{"compound": "Al3SiBC2", "space_group": "R3m", "method": "HSEsol", "calculated bandgap [eV]": 0.72}
{"compound": "TaRuBi", "space_group": "F-43m", "system": "(100) surface", "method": "r²SCAN+rVV10", "surface energy σ [J m-2]": 2.02}
{"compound": "AuScO2", "space_group": "R-3m", "method": "HSE06 hybrid DFT", "volume [Å^3/atom]": 13.8}
{"compound": "Mg4Ti7VO16", "space_group": "R-3m", "system": "wavelength: 633, thickness: 10", "method": "r²SCAN, from the optical spectrum", "free-carrier plasma energy [eV]": 0.99}
{"compound": "Ag2Bi4O7", "space_group": "Cc", "method": "optB86b-vdW", "volume [Å^3/atom]": 16.7}
{"compound": "Mg4GeSi", "space_group": "Cmmm", "method": "Meep, on r²SCAN", "wire-grid PER at 365 nm [dB]": 37.6, "365 nm transmittance as a wire-grid polarizer [%]": 67}
{"compound": "Li2PtSi", "space_group": "P4/mmm", "method": "DFT (PBEsol)", "E_f [eV per atom]": -0.40}
{"compound": "BiZn(OH)Te2·5H2O", "space_group": "Cm", "method": "HSE06 with spin-orbit coupling", "HSE06+SOC band gap indirectness (E_dir − E_g) [eV]": 0.13, "valence-band-edge valley splitting calculated with HSE06 [meV]": 0.000, "Rashba character of the spin texture around the conduction band minimum in HSE06 [%]": 99}
{"compound": "WO3", "space_group": "P6", "system": "temperature: 300", "method": "HSE06 hybrid DFT", "κ_ph at 300 K along the most thermally conductive direction, from the BTE at the HSE06 level [W/mK]": 10.27, "directionally averaged lattice thermal conductivity κ_L of the isotopically pure crystal at 300 K from the HSE06 phonon BTE [W/mK]": 5.95, "relative weight of the four-phonon channel in the scattering of phonons that carry heat, from HSE06-based Boltzmann transport at 300 K [%]": 5.4, "phonon mean free path at 50% cumulative lattice thermal conductivity at 300 K (BTE, HSE06) [nm]": 18.9, "κ_ph(300 K) along a from HSE06 Boltzmann transport calculations [W/mK]": 3.75, "lattice thermal conductivity along the b axis at 300 K from the Boltzmann transport equation with HSE06 [W/mK]": 3.75}
{"compound": "Mo2Tc", "space_group": "I4/mmm", "system": "no spin", "method": "r2SCAN meta-GGA", "E_f [eV per atom]": 0.05}
{"compound": "Ba2IrH5", "space_group": "P4/nmm", "method": "r²SCAN with the gap of HSE06, with independent particles", "film extinction coefficient at 248 nm": 0.79, "Re(ñ) of the film at 248 nm": 2.31}
{"compound": "Mg4Cd2SeS5", "space_group": "P3m1", "system": "(11-20) surface", "method": "r2SCAN meta-GGA", "valence band maximum below the vacuum level [eV]": 6.06}
{"compound": "TiTeCl3F5", "space_group": "Cm", "method": "at 0 K, r²SCAN+D3", "largest clamped electro-optic coefficient [pm/V]": 22.39, "largest n³r at constant strain [pm/V]": 121.2, "maximum clamped n³r/ε (ε along the applied field) [pm/V]": 10.28}
{"compound": "Sr5Al2Sb6", "space_group": "Pbam", "system": "temperature: 300", "method": "r²SCAN+rVV10", "largest eigenvalue of κ_lat (r2SCAN, phonon BTE, T = 300 K) [W/mK]": 2.54, "lattice contribution to the thermal conductivity at 300 K (directional average, single isotope per element, r2SCAN + BTE) [W/mK]": 1.91, "four-phonon scattering rate of heat-carrying phonons normalized to their total rate at 300 K (Boltzmann equation, r2SCAN functional) [%]": 6.8, "MFP below which phonons contribute 50% of κ_lat at 300 K (r²SCAN, BTE) [nm]": 20.6, "lattice thermal conductivity κ_a at 300 K from r2SCAN BTE calculations [W/mK]": 1.71, "lattice contribution to the thermal conductivity along b at 300 K (Boltzmann transport, r2SCAN meta-GGA) [W/mK]": 1.44, "observed": "Sr5Al2Sb6 (Pnma): thermal conductivity 0.882 W/(m K) (polycrystal, 317 K, less the electrons' part)"}
{"compound": "Ir3Bi2S2", "space_group": "R-3m", "method": "r2SCAN meta-GGA", "volume [Å^3/atom]": 19.8}
{"compound": "MnTiGeO5", "space_group": "Pnnm", "method": "r²SCAN+U", "remark": "without LO-TO splitting", "highest Γ-point phonon frequency [1/cm]": 924}